{"compound": "cubic Laves phase NaPt2", "method": "r2SCAN", "bulk modulus [GPa]": 131}
{"compound": "TiCuAl2", "space_group": "#160", "method": "PBE", "lattice constant a [Å]": 2.815, "lattice constant c [Å]": 26.85, "density [g/cm³]": 4.470, "mean distance to the nearest neighbour [Å]": 2.698}
{"compound": "In4NAs3", "space_group": "R3m", "system": "+2.4% biaxial strain in the (10-10) plane, other dimensions held", "method": "LDA", "remark": "doubtful", "energy relative to the unstrained cell [meV/atom]": 13.06}
{"compound": "PdInSn2", "space_group": "P-3m1", "method": "PBEsol", "density [g/cm³]": 8.101, "mean distance to the nearest neighbour [Å]": 2.745, "lattice constant a [Å]": 4.475, "lattice constant c [Å]": 5.422, "mean distance from the Pd site to its 8 nearest neighbours [Å]": 2.762}
{"compound": "SnGe3O7", "space_group": "#5", "method": "HSE06@PBE", "calculated band gap [eV]": 2.42}
{"compound": "t-Te", "system": "(10-10) plane strained biaxially by +1.5%", "method": "PET-OMAD-S (machine-learned potential)", "remark": "without LO-TO splitting", "highest zone-center phonon frequency [cm-1]": 114, "experimental value": "unstrained Te (P3221): highest zone-centre phonon = 141 cm⁻¹ (Raman at room temperature)"}
{"compound": "Hf4CP4", "space_group": "I4/mmm", "system": "-2.4% biaxial strain in the (001) plane", "method": "r2SCAN", "calculated band gap [eV]": 0.00}
{"compound": "SiC3O8", "space_group": "#5", "method": "LDA", "formation energy [eV/atom]": -1.59}
{"compound": "HfPtSSe3", "system": "isolated sheet, +2% in-plane biaxial strain", "method": "HSE06@PBE", "remark": "doubtful", "ionization energy [eV]": 6.02}
{"compound": "hexagonal close-packed Tl", "system": "(0001) plane strained biaxially by -1%", "method": "r2SCAN", "remark": "doubtful: the k-mesh, or the interpolation on it, may be too coarse", "volume [Å³/atom]": 29.8, "experimental value": "unstrained Tl (P63/mmc): volume = 28.57 Å³/atom (297 K, diffraction)"}
{"compound": "Fe5Pt3Ni4", "space_group": "Pm", "method": "EAM (force field)", "remark": "without LO-TO splitting", "highest zone-center phonon frequency [cm-1]": 279}
{"compound": "ZrGeO4", "space_group": "#125", "method": "MACE-MPA-0+D3(BJ) (machine-learned potential)", "formation energy [eV/atom]": -2.73}